DFT results

NbMoSe₄ (Cm, monoclinic), two-dimensional (2D) nanosheet, 1 layer / r2SCAN+rVV10 (remark: doubtful: it includes the strain energy of another functional's geometry) / formation energy: -0.77 eV per atom
CaCdBi₄O₁₂ (Pm, monoclinic) / GGA-PBEsol / mean electron effective mass: 0.56 electron masses
GeCrTe₃, neutral Te_Cr defect in a sheet, 30-atom cell / r²SCAN / work function: 4.41 eV
Na₃PS₄(001) (I4̄3m, cubic), 13.8 Å film / GGA-PBEsol / ionization potential: 5.74 eV
SnSiO₄(100) (C2, monoclinic), 5.0 Å film / r²SCAN (remark: doubtful: it includes the strain energy of another functional's geometry) / surface energy: 1.43 J/m²
Ir₂AgCu₂Al₅ (Cm, monoclinic), neutral Va_Al defect (next to 2 Ag, 2 Al, 3 Cu and 3 Ir), 30-atom cell / GGA-PBE / mean outward shift of the defect site's first shell of neighbours: -0.018 Å / largest shift of a host atom: 0.318 Å
BP, (110) thin film, about 11 Å thick, with As for the outermost P / DFT-LDA / electron affinity: 5.22 eV
Ru₂GeSi(100) (P2₁, monoclinic), 14.3 Å film / PET-OMat-S (machine-learned potential) / surface energy: 1.78 J/m²
Au₄Pb₂As₃Sb (Cm, monoclinic) / PET-MAD-S 1.6 (machine-learned potential) / volume: 26.3 Å³ per atom
Sn₃SiO₈ (P2, monoclinic) / GGA-PBEsol / mean electron effective mass: 0.21 electron masses
Ga3AlN2P2 (Cm), (010) surface, 7.0 Å film / HSE06@PBE / computed band gap: 2.62 eV
B4 ZnO, F_O defect, 1 in 18 / r2SCAN+D3(BJ)-ATM / computed widest gap near the Fermi level: 1.153 eV / computed gap between filled and empty levels: 0.000 eV [measured: undoped ZnO (P63mc): band gap = 3.4 eV]